| Compound | Symmetry | Case | Functional | Volume [Å³/atom] | observed |
|---|---|---|---|---|---|
| triclinic Ba16Sn7GeS32 | P1 | - | r²SCAN+rVV10 | 28.5 | - |
| orthorhombic Ca4HfTiO8 | Pnnm | - | HSE06 | 12.6 | - |
| tetragonal Ti5Mn4Ag | P4/mmm | - | r²SCAN | 14.3 | - |
| tetragonal Cs2CaH4 | I4/mmm | - | r²SCAN | 23.3 | - |
| trigonal Ti4VSi3 | P-31m | - | r²SCAN | 14.8 | - |
| rhombohedral Sr2PdZn | R3m | - | r²SCAN+rVV10 | 32.7 | - |
| monoclinic LaAuO3 | C2/m | - | r²SCAN | 15.3 | LaAuO3 (Pbcm): volume = 15.02 Å³/atom (diffraction) |
| Sr3Sc2O6 | I4/mmm | - | r²SCAN | 15.0 | - |
| tetragonal La2PbHO | I-4m2 | - | r²SCAN+rVV10 | 21.9 | - |
| tetragonal Al2MoO6 | P42/mnm | - | HSE06 | 9.5 | - |
| SrFeTeO6 | C2 | - | r²SCAN | 13.7 | - |
| β-calcium nitride | - | - | HSE06 | 18.1 | - |
| tetragonal AuIn5Se8 | P-42m | - | r²SCANh | 28.6 | - |
| trigonal PbHgB4C16N16 | P-3m1 | - | HSE06+D3 | 17.2 | - |
| orthorhombic Na2PbI4 | Cmmm | - | r²SCAN+rVV10 | 37.4 | - |
| cubic La4Ir6O19 | I23 | - | r²SCAN | 12.8 | - |
| orthorhombic Na2Au3Ga5 | Cmc21 | - | r²SCAN | 18.9 | - |
| cubic Cu3AsSe4 | P-43m | - | r²SCAN | 21.4 | - |
| Mg4ZnO5 | R-3m | - | HSE06 | 9.4 | - |
| cubic Cu32N | Pm-3m | no spin | r²SCAN | 11.4 | - |
| Ba5Nb2O9(O2) | C2/c | - | r²SCAN | 16.2 | - |
| monoclinic Pt15GaB16 | Cm | - | r²SCAN | 11.6 | - |
| monoclinic Sc8SbSi7O28 | Cm | - | r²SCAN0 | 11.6 | - |
| tetragonal Li7O2Br2Cl | I4/mmm | - | r²SCAN | 13.5 | - |